Calculated properties

1. monoclinic gold(III) chloride (space group P21/c): HSE06+D3 a-axis lattice constant 6.506 Å, lattice constant b 10.872 Å, c-axis lattice parameter 6.476 Å, β angle 114.20 degrees [measured: a = 6.57, b = 11.04, c = 6.44 Å (X-ray cell quoted from Acta Cryst. 11, on the paper's own axes)]